hexagonal ZnIn2S4 (P3m1)
functional: r²SCAN+rVV10
V/N: 22.7 A^3/atom
expt.: ZnIn2S4 (R3m): volume 22.65 Å³/atom (diffraction)

MnAgSb (P4/nmm)
functional: r2SCAN
V/N: 22.8 A^3/atom